Calculated properties

With DFT-PBE, we obtain for a two-dimensional structure of titanium disulfide (with the lattice vectors of VS2) a computed VBM–CBM gap of 0.00 eV.

Calculations on GeSi5N8 [Pm, monoclinic] (+1% axial strain in the [010] direction) with DFT-r2SCAN yield a m_e* of 0.46 m_0.

With DFT-PBE, we obtain for rhodium ditelluride [Pnnm, orthorhombic] a V/N of 25.1 Å³ per atom. Experiment gives RhTe2 (Pa-3) a volume of 22.27 Å³/atom (diffraction).

With PET-OMat-S (machine-learned potential), we obtain for TiSiC2 [P63mc] a G_H of 75.41 GPa, an E_Hill of 197.6 GPa, a stiffness matrix element C11 of 317.9 GPa, a stiffness matrix element C12 of 108.9 GPa, a stiffness matrix element C13 of 90.64 GPa and a stiffness matrix element C33 of 343.9 GPa.

With SevenNet-0 (machine-learned potential), we obtain for ScNbO4 [Cmmm] a G_H of 75.66 GPa, an E_Hill of 198.8 GPa, a Poisson's ratio ν_H in the Hill approximation of 0.314, a polycrystalline longitudinal sound velocity of 7.843 km/s, an aggregate shear-wave velocity V_S of 4.088 km/s and a Debye temperature derived from elastic moduli of 589.3 K.

Calculations on HfSSe [P3m1, trigonal] (+4.5% axial strain in the [0001] direction) with DFT (LDA) yield a V/N of 22.9 Å³ per atom.

Calculations on Sn2Zr3Ca3C2 [P-4m2, tetragonal] ((100) plane strained biaxially by -0.5%) with PW91 yield a near-Fermi-level density of states (DOS, window half-width ≈ 0.2 eV) of 0.504 states/eV per atom.

Calculations on LiNO3 [R-3c] (-0.5% uniaxial strain along [11-20]) with DFT-PBEsol yield an average lateral strain of 0.115 %.

Calculations on SnTiBa2O6 [P4/mmm, tetragonal] with SevenNet-0 (machine-learned potential) yield an enthalpy of formation of -2.68 eV atom⁻¹.

Calculations on SnCuO2 [P4mm, tetragonal] (-2% axial strain in the [100] direction) with LDA+SOC yield a near-Fermi-level density of states (DOS, window half-width ≈ 0.2 eV) of 0.428 states/eV per atom and an average v_F of 3.391 10⁵ m/s.

Calculations on Td-tungsten ditelluride (biaxially strained by -3.6% in the (001) plane, cell otherwise fixed) with r2SCAN+D3(BJ) yield a ⟨d_NN⟩ of 2.718 angstrom, a d_min(Te–first shell) of 2.697 angstrom and a maximum first-shell bond length around tellurium of 2.779 angstrom.

Calculations on Sc2GaAlO6 [R3] with DFT-PBEsol (remark: doubtful) yield an orientationally averaged effective hole mass (harmonic average) of 1.074 m_0.

With DFT-PBEsol, we obtain for a two-dimensional structure of WNbS4 (ε_biax = +1% in plane) a near-Fermi-level density of states (DOS, window half-width ≈ 0.2 eV) of 0.428 states/eV per atom, an elastic strain energy of 2.810 meV/atom and a mean in-plane stress (σ_xx + σ_yy)/2 (negative in compression) of 1.579 N/m.

Calculations on zinc-blende niobium nitride [F-43m, cubic] with DFT-r2SCAN yield a V/N of 13.4 Å³ per atom. When NbN (Fm-3m) is measured, the volume is 10.57 Å³/atom (diffraction).

Calculations on Zn3CdSSe3 [R3m, rhombohedral] (+2% axial strain in the [1-100] direction) with revTPSS yield a computed VBM–CBM gap of 1.26 eV.

Calculations on TiGeO4 [Cmmm, orthorhombic] with DFT-PBE yield a G_H of 114.4 GPa, an E_Hill of 288.2 GPa, a Poisson's ratio ν_H in the Hill approximation of 0.260, a polycrystalline longitudinal sound velocity of 8.440 km/s and an aggregate shear-wave velocity V_S of 4.806 km/s.

Calculations on rock-salt barium selenide with DFT-PBE yield an a of 6.671 angstrom, a theoretical density of 4.839 g cm⁻³, a ⟨d_NN⟩ of 3.336 angstrom, a d_min(Se–first shell) of 3.336 angstrom and a maximum first-shell bond length around selenium of 3.336 angstrom. In the lab, it shows a = 6.6 Å and a density of 5.02 g/cm³ (B1).

Calculations on Mg2GeO2S2 [Cm, monoclinic] ((001) plane strained biaxially by +1.2%) with DFT (LDA) yield a computed VBM–CBM gap of 0.89 eV.

With DFT-r2SCAN, we obtain for VSiC2 [P63mc, hexagonal] a near-Fermi-level density of states (DOS, window half-width ≈ 0.2 eV) of 0.482 states/eV per atom.

Calculations on Al3Ga3PSb5 [P3m1, trigonal] with DFT-PBE (remark: doubtful: it includes the strain energy of another functional's geometry) yield an enthalpy of formation of -0.17 eV atom⁻¹.

With PBE+D3(BJ), we obtain for SnZrSe4 [P2/m, monoclinic] a G_H of 17.00 GPa and an E_Hill of 43.95 GPa.

With DFT-PBE, we obtain for hexagonal BaTiS3 [P63/mmc] an a of 6.786 angstrom, a c lattice constant of 5.841 angstrom, a theoretical density of 4.011 g cm⁻³, a ⟨d_NN⟩ of 2.626 angstrom, a d_min(S–first shell) of 2.434 angstrom and a maximum first-shell bond length around sulfur of 2.434 angstrom. When it is measured, a = 6.73, c = 5.829 Å (BaNiO3 type, hexagonal axes, may be orthorhombic).

Calculations on zinc-blende GeC [F-43m] with DFT (LDA) yield an empirically estimated Vickers hardness of 25.49 GPa, a polycrystalline longitudinal sound velocity of 8.291 km/s, an aggregate shear-wave velocity V_S of 5.241 km/s and a Debye temperature derived from elastic moduli of 762.0 K.

Calculations on Mg4Ir10CoNiB4 [P4/m] (-3.6% biaxial strain in the (001) plane) with DFT (LDA) yield a near-Fermi-level density of states (DOS, window half-width ≈ 0.4 eV) of 0.656 states/eV per atom, a spin polarisation in the vicinity of the Fermi level of -8.73 % and a max. atomic spin moment m_s of 1.392 μ_B.